Simulation summary

Task: estimate the r2SCAN meta-GGA result for the (110) surface of NbCoCuIn (F-43m).
Answer: surface energy 1.75 J/m2

Task: estimate the HSE06 hybrid DFT result for N3TaZn2 (Cmc2_1).
Answer: calculated band gap 3.52 eV
In experiments on N3TaZn2 (alloy, P63mc), the band gap is 2.4 eV (film, UV-Vis absorption).

Q: What does r2SCAN meta-GGA give for Ag5Hf12Os6Re3 (Cmmm)?
A: The shear modulus is 90 GPa and the Young's modulus is 232 GPa.

Task: estimate the HSE06 hybrid DFT result for BaTiSiO5 (C2/c).
Answer: calculated least direct gap 4.21 eV and density 4.70 g/cm³

Task: estimate the revTPSS result for GaZr (I4_1/amd).
Answer: energy of formation -0.74 eV/atom

Task: estimate the r2SCAN meta-GGA result for RbHf2Zr3N6 (P-3m1).
Answer: volume 13.2 Å³/atom

Task: estimate the r2SCAN meta-GGA result for Al12Pd7 (Cm).
Answer: density 5.69 g/cm³, energy above competing phases 38 meV/atom, cohesive energy 4.49 eV/atom and states at Fermi level 0.25 per eV per atom

Q: What does r2SCAN meta-GGA give for Mo8RuZn (C2/m)?
A: The volume is 15.3 Å³/atom.

Task: estimate the HSE06 with spin-orbit coupling where it matters, at 300 K result for PbSb2O6 (P-31m).
Answer: density-of-states mass of the electrons in HSE06 0.41 mₑ

Q: What does r2SCAN meta-GGA give for the (02-21) surface of (NH4)3KSn4F12 (R3)?
A: The surface energy is 0.09 J/m2.

Task: estimate the r2SCAN meta-GGA result for ZrPd6Zn (P4/mmm).
Answer: shear modulus 56 GPa and Young's modulus 152 GPa

Q: What does r2SCAN+rVV10 give for Ag3SiTe3 (P-3)?
A: The volume is 28.2 Å³/atom.

Q: What does r2SCAN meta-GGA give for N5Ti3W (R3m)?
A: The energy of formation is -1.25 eV/atom.

Task: estimate the r2SCAN meta-GGA result for TiMnAs (Pnma).
Answer: energy of formation -0.76 eV/atom

Task: estimate the r2SCAN meta-GGA result for ZrO2 (P21/m).
Answer: mean surface energy of the equilibrium shape 1.14 J/m², share of the equilibrium shape on its main form of face 33 %, flatness of the equilibrium shape 1.15, elongation of the equilibrium shape 1.19, sphericity of the equilibrium shape 0.89 and formation energy of a 5 nm particle -3.609 eV per atom
Measurements on ZrO2 (monoclinic, P21/c) find a mean surface energy of 2.9 J/m² (surface enthalpy, hydrated surface, averaged over facets, calorimetry on nanoparticles).

Q: What does r2SCAN meta-GGA give for AgLaO3 (Pnma)?
A: The mean surface energy of the equilibrium shape is 0.94 J/m², the share of the equilibrium shape on its main form of face is 53 %, the flatness of the equilibrium shape is 1.29, the elongation of the equilibrium shape is 1.1, the sphericity of the equilibrium shape is 0.91 and the formation energy of a 5 nm particle is -1.824 eV per atom.

Task: estimate the r2SCAN meta-GGA result for a neutral vacancy on the Cu sublattice in Al8Cu9Rh (R-3m).
Answer: change of the net moment by a vacancy 0.00 μB

Q: What does r2SCAN meta-GGA give for YTh5 (P-3m1)?
A: The volume is 32.3 Å³/atom.

Q: What does r2SCAN+rVV10 give for Bi4La4Mg3Mn (P-42m)?
A: The density is 7.30 g/cm³, the energy above competing phases is 247 meV/atom, the cohesive energy is 3.62 eV/atom and the states at Fermi level is 0.38 per eV per atom.

Task: estimate the DD-RSH-CAM with spin-orbit coupling result for BeO4Zn3 (I-42m).
Answer: calculated excess of the least direct gap over the band gap by DD-RSH-CAM 0.00 eV

Task: estimate the r2SCAN meta-GGA result for Al7Lu8O24Sb (P-1).
Answer: volume 10.5 Å³/atom

Task: estimate the r2SCAN+rVV10 result for InScTe2 (I4/mcm).
Answer: density 5.29 g/cm³, energy above competing phases 212 meV/atom and cohesive energy 3.77 eV/atom

Q: What does r2SCAN meta-GGA give for AgF7Fe2 (P-1)?
A: The density is 3.98 g/cm³, the energy above competing phases is 35 meV/atom and the cohesive energy is 4.14 eV/atom.

Task: estimate the r2SCAN meta-GGA result for the (110) surface of SnGe2O6 (P42/mnm).
Answer: surface energy 1.13 J/m2